First-principles data

formula	space group	system	observed	functional	remark	result
La2NiBeI	P-6m2	-	-	r²SCAN+rVV10	-	ρ 6.17 g/cm3; signed distance to the hull of all other phases (positive above) -17 meV/atom; atomization energy per atom 4.46 eV/atom; electronic DOS g(EF) 0.52 per eV per atom
beryllium sulphate	I-43d, no. 220	-	-	r2SCAN	-	calculated Eg (direct) 7.48 eV
BaZn3Ge	I4mm	-	-	r2SCAN	-	average volume per atom 21.5 Å^3/atom
lutetium indium telluride (LuInTe2)	P6_3/mmc, no. 194	-	-	r²SCAN+rVV10	-	formation energy per atom -1.05 eV/atom
TmAu4 intermetallic	I4/m, no. 87	-	-	PBE	-	shear modulus 32.9 GPa; elastic modulus 90 GPa
trithorium tetraphosphide	I-43d, no. 220	-	density 8.44 g/cm³ (cubic, 298 K)	r2SCAN	-	ρ 8.35 g/cm3; signed distance to the hull of all other phases (positive above) -97 meV/atom; atomization energy per atom 6.11 eV/atom
copper iron oxide (CuFe3O6)	R3, no. 146	-	-	r2SCAN	-	calculated Eg (direct) 0.48 eV
YTeI	Pmmn	-	-	r²SCAN+D4	-	formation energy per atom -1.67 eV/atom
lithium iron nitride (Li5FeN2)	P6/mmm, no. 191	-	-	r2SCAN	-	maximum on-site magnetic moment 2.56 μ_B; volume magnetization μ0M 0.00 T; absolute value of the spin polarization at EF 0.0 %; energy of the lowest non-ferromagnetic order relative to the ferromagnetic state -35 meV per magnetic atom
mercury(II) fluoride	P4/mmm, no. 123	-	HgF2 (Fm-3m): volume 14.17 Å³/atom (diffraction)	r2SCAN	-	average volume per atom 14.6 Å^3/atom
Lu(OH)3	Pm	-	-	r²SCAN+D4	-	net magnetization 0.00 Bohr magnetons per atom
AgTcO(PO4)	Pna2_1, no. 33	-	-	r2SCAN	-	maximum on-site magnetic moment 1.61 μ_B; volume magnetization μ0M 0.35 T
CuZn(OH)4	Pm	-	-	r²SCAN+rVV10	-	formation energy per atom -1.09 eV/atom
potassium platinum phosphide (K2PtP2)	Cmcm, no. 63	compare: mixture	-	LDA against the same mixture	-	LDA energy relative to the mixture of competing phases 46 meV/atom
MgCdGe2P4	I-4, no. 82	-	-	r²SCAN+rVV10	-	ρ 3.82 g/cm3; signed distance to the hull of all other phases (positive above) 4 meV/atom; atomization energy per atom 3.46 eV/atom
LiOsO2F2	Pnc2, no. 30	-	-	r2SCAN	-	calculated Eg (direct) 0.49 eV
calcium manganese nitride (Ca10Mn2N7)	P-3m1, no. 164	-	-	r2SCAN	-	average volume per atom 20.0 Å^3/atom
Zr2FeB3	P63/mmc	-	-	r2SCAN	the magnetic order is undecided	maximum on-site magnetic moment 2.44 μ_B; volume magnetization μ0M 0.23 T; absolute value of the spin polarization at EF 4 %; energy of the lowest non-ferromagnetic order relative to the ferromagnetic state 7 meV per magnetic atom
cesium sodium lanthanum fluoride (CsNaLa3F11)	P1, no. 1	-	-	PBE	-	net magnetization 0.00 Bohr magnetons per atom
B2C2N	I4_1/amd, no. 141	-	-	r2SCAN	-	formation energy per atom -0.39 eV/atom
potassium nickel oxide (KNiO2)	C2/m, no. 12	gap: own, wavelength: 589, thickness: 500	-	r²SCAN+U with independent particles and r²SCAN+U's gap, where absorption reaches 1 per μm	by direct transitions alone, 0.19 eV above the indirect gap	photon energy at which the absorption coefficient reaches 1 μm⁻¹ 1.18 eV
Mg4OF6	P63mc	-	-	r2SCAN	-	clamped-ion permittivity ε∞ computed with the r2SCAN functional 2.21
barium cobalt arsenide (Ba2CoAs2)	C2/m, no. 12	-	-	r²SCAN+rVV10	-	maximum on-site magnetic moment 2.07 μ_B; volume magnetization μ0M 0.00 T; energy of the lowest non-ferromagnetic order relative to the ferromagnetic state -38 meV per magnetic atom
Mn5P2Se2	P-3m1, no. 164	-	-	r²SCAN+rVV10	-	average volume per atom 17.6 Å^3/atom